Computed values

Calculations on CdZnSe₂ (space group R3m) with optB88-vdW yield a V/N of 27 Å³/atom. With SevenNet-l3i5 (machine-learned potential), we obtain for SiGe (space group P-6m2) (-3.6% biaxial strain in the (10-10) plane) a V/N of 21 Å³/atom. With DFT (r2SCAN), we obtain for Cs₂TiCl₆ (space group Fm3̄m) a V/N of 30 Å³/atom. Experimentally, Cs2TiCl6 (Fm-3m) has a volume of 29.64 Å³/atom (diffraction). With DFT (PBEsol), we obtain for GaAl₂As₃ (space group P3m1) a V/N of 23 Å³/atom. Calculations on TiP-type ZrAs (under 16 GPa pressure) with PET-OMat-S (machine-learned potential) yield a V/N of 18 Å³/atom. As measured, ZrAs (P63/mmc) at ambient pressure has a volume of 20.16 Å³/atom (diffraction). Calculations on antifluorite Li₂Se (space group Fm3̄m) with DFT (PBEsol) yield a V/N of 18 Å³/atom. Experimentally, it has a volume of 18.05 Å³/atom (diffraction). With MACE-MPA-0 (machine-learned potential), we obtain for TaTiNbN₃ (space group I4mm) a V/N of 10 Å³/atom. With DFT (PBEsol), we obtain for InAlN₂ (space group P3m1) (-2.4% biaxial strain parallel to (101̄0)) a V/N of 13 Å³/atom. With DFT (PBEsol), we obtain for Ba (space group Im-3m) a V/N of 58 Å³/atom. In experiments on it, the volume is 63.44 Å³/atom (300 K, diffraction). Calculations on Sr₄SeO₃ (space group Pm3̄m) with PET-OMAD-S (machine-learned potential) yield a V/N of 21 Å³/atom. With DFT (PBE), we obtain for CdTe a V/N of 36 Å³/atom. Experiment gives it a volume of 34.01 Å³/atom (diffraction). With DFT (PBEsol), we obtain for Mg₂La (space group Fd3̄m) a V/N of 27 Å³/atom. Experimentally, it has a volume of 28.14 Å³/atom (diffraction). Calculations on BaLi (space group Pm3̄m) with BLYP yield a V/N of 42 Å³/atom. Calculations on K₄BrF₃ (space group Pm3̄m) with DFT-LDA yield a V/N of 23 Å³/atom. Calculations on rock-salt YS (space group Fm-3m) (+2% uniaxial strain along [110]) with DFT (PBE) yield a V/N of 21 Å³/atom. As measured, unstrained YS (Fm-3m) has a volume of 20.65 Å³/atom (diffraction). With DFT (r2SCAN), we obtain for HfNbN (space group P4/nmm) a V/N of 14 Å³/atom.